DFT results

compound & symmetry & case & method & remark & total magnetic moment per atom [μB per atom] & observed \\
\hline
VTiHfSe$_{6}$ & P3m1 & - & vdW-DF-C09 & - & 0.12 & - \\
TiCuO$_{3}$ & P$\bar{1}$ & - & DFT-HSE06 & - & 0.00 & - \\
PdCo$_{2}$GeSi$_{2}$ & P4/mmm & - & optB86b-vdW & - & 0.18 & - \\
Ni$_{2}$CoFe & I4/mmm & - & DFT-PBEsol & - & 1.41 & - \\
CrAs2 & Pnn2 & at 5 GPa & N12 & - & 0.00 & - \\
Ag$_{6}$Ti$_{2}$HfMg$_{3}$ & Cmmm & uniaxial [100] strain of -1% & DFT-r2SCAN & - & 0.27 & - \\
HfV2SnS8 & P2/m & spins ferromagnetic & HSE06+D3(BJ) & - & 0.17 & - \\
V2SSe3 & Pmn21 & +3% biaxial strain in the (001) plane, other dimensions held & r²SCAN+rVV10 & - & 0.35 & - \\
Mn2CoSn & F-43m & at 15 GPa & OFR2 & doubtful & 0.75 & Mn2CoSn (F-43m) at ambient pressure: saturation moment per atom = 0.745 μB (polycrystal, 5 K, SQUID) \\
Al$_{4}$IrCeSi$_{2}$ & P4/mmm & - & DFT (LDA) & - & 0.01 & - \\
TiMoNbO6 & P-31c & - & vdW-DF2 & not the ground state & 0.33 & - \\
NiAs-type CrS & P6$_{3}$/mmc & same cell size and shape as NbS & HSE12s & - & 2.00 & - \\
USb2 & P4/nmm & - & DFT-PBEsol & - & 0.00 & - \\
VMgO$_{3}$ & R$\bar{3}$ & magnetic ordering: ferromagnetic & DFT-r2SCAN & - & 0.20 & - \\
AuMo$_{2}$Se$_{4}$ & Fd$\bar{3}$m & same cell size and shape as Cr$_{2}$AuSe$_{4}$ & r²SCAN+SOC & - & 0.70 & - \\
CsCuF3 & P4/mbm & - & TASK & - & 0.00 & - \\
Co3CuNi4 & Cm & -1.5% biaxial strain in the (001) plane & DFT-r2SCAN & - & 1.05 & - \\
Ni$_{5}$Ir & P$\bar{6}$2m & biaxial ε$_{∥}$ = -1.5%, (0001) plane & DFT-HSE06 & - & 0.79 & - \\
AgCo$_{2}$Mg$_{6}$ & P$\bar{3}$m1 & - & optB86b-vdW & - & 0.13 & - \\
Fe$_{3}$GeO$_{4}$ & I$\bar{4}$2m & 3 GPa & DFT-HSE06 & not the ground state & 1.50 & - \\
rambergite (MnS) & - & up-up-down-down antiferromagnetic order & rev-vdW-DF2 & - & 0.00 & - \\
AlCoFe$_{2}$Sc$_{2}$ & C2/m & - & DFT-PBEsol & - & 0.54 & - \\
Pd$_{5}$Co$_{3}$Ti & Imm2 & - & DFT-PBEsol & - & 0.58 & - \\
AlMn$_{2}$WB$_{4}$ & Pmmm & - & HISS & - & 0.63 & - \\